Calculated properties

We ran r2SCAN+rVV10 on the (110) surface of BaSeF (C2/m) (ending in Ba over F) and found that its calculated gap at face is 1.98 eV.
We ran HSE on the Mg-vacancy pair (Mg$_{\mathrm{Hf}}$–Vac$_{\mathrm{O}}$) in HZO (Pc) (compositionally ordered alloy) (remark: the host may rearrange around Mg_Hf–v_O(+2); a lower state of Mg_Hf–v_O(+2) may be missing) and found that its net spin moment (charge +2) is 0 μB.
We ran HSE on Ca vacancy in CaF2 (Fm-3m) and found that its net spin moment (charge -1) is 1 μB and its net spin moment (charge -2) is 0 μB.
When BaP$_{4}$Te$_{2}$ (100) (Pnma) (outermost layer Te, subsurface Ba, from the bulk band edges) is calculated with r2SCAN+rVV10, the electron affinity is 3.50 eV.
When V$_{6}$GeSb (100) (Pm$\bar{3}$) (outermost layer V, subsurface V$_{2}$Ge) is calculated with r²SCAN, the work function is 3.75 eV.
When C on the O site in Ba$_{4}$Ga$_{2}$O$_{7}$ (P2$_{1}$/c) (Wyckoff position 2a (0, 0, 0)) is calculated with r2SCAN with HSE06 band edges, the transition level above valence band (+4/+2) is 2.06 eV, the transition level below conduction band (+4/+2) is 2.98 eV, the transition level above valence band (+2/+1) is 2.58 eV, the transition level below conduction band (+2/+1) is 2.46 eV, the transition level above valence band (-1/-2) is 3.80 eV and the transition level below conduction band (-1/-2) is 1.25 eV.
When a disordered solid solution of Ni$_{0.5}$Mg$_{0.5}$PdF$_{6}$ (R$\bar{3}$) is calculated with HSE, the calculated band gap is 3.41 eV.
When Sc$_{7}$V$_{9}$O$_{24}$ (10$\bar{1}$) (P1) (outermost layer O, subsurface VO and, on the other side, outermost layer Sc, subsurface Sc$_{2}$O$_{5}$) is calculated with r2SCAN+U, the mean surface energy is 1.45 J/m² and the mean tensile surface stress averaged over directions is 1.1 N/m.
When Sr on Ag's site in AgZnVO4 (I-4) (in equilibrium with the phases into which the crystal would decompose) is calculated with r2SCAN with HSE06 band edges (remark: further charges may be stable), the formation energy with Fermi level in mid gap is 1.19 eV.
We ran HSE on Cu$_{2}$CdGeTe$_{2}$Se$_{2}$ (100) (C2) (outermost layer half a plane of Cu, subsurface TeSe, from the bulk band edges) and found that its electron affinity is 4.24 eV.
We ran HSE on La on the Ca site in Ca$_{4}$TiN$_{4}$ (P$\bar{1}$) (Wyckoff position 2i (0.26, 0.77, 0.52)) and found that its transition level above valence band (+1/0) is 2.29 eV and its transition level below conduction band (+1/0) is 0.19 eV.
When Mg$_{5}$In$_{6}$Sn (123) (Immm) (outermost layer Mg$_{5}$In$_{6}$Sn, subsurface Mg$_{5}$In$_{6}$Sn) is calculated with r²SCAN, the work function is 3.85 eV.
We ran r²SCAN on the (001) surface of Rh2TiAl (I4/mmm) (ending in half a plane of TiAl over 2 Rh) and found that its outer atoms move out from slab middle (Ti) is -0.38 Å and its outer atoms move out from slab middle (Al) is -0.29 Å.
We ran r2SCAN+rVV10 on tetragonal iron(II) sulfide and found that its volume is 18.4 Å³ per atom. In the lab, it shows a volume of 16.98 Å³/atom (diffraction).
We ran r2SCAN+rVV10 with HSE06 band edges on F on the Se site in AgMg$_{2}$AlSe$_{4}$ (I$\bar{4}$2m) (under the most favorable growth conditions for the defect) and found that its formation energy with Fermi level in mid gap is 1.96 eV.
We ran r2SCAN+rVV10 with HSE06 band edges on F on the S site in HgCd$_{2}$S$_{3}$ (Cc) (4a site at x = 0.37, y = 0.42, z = 0.12, growth conditions giving the lowest defect formation energy) and found that its formation energy with Fermi level in mid gap is 0.59 eV.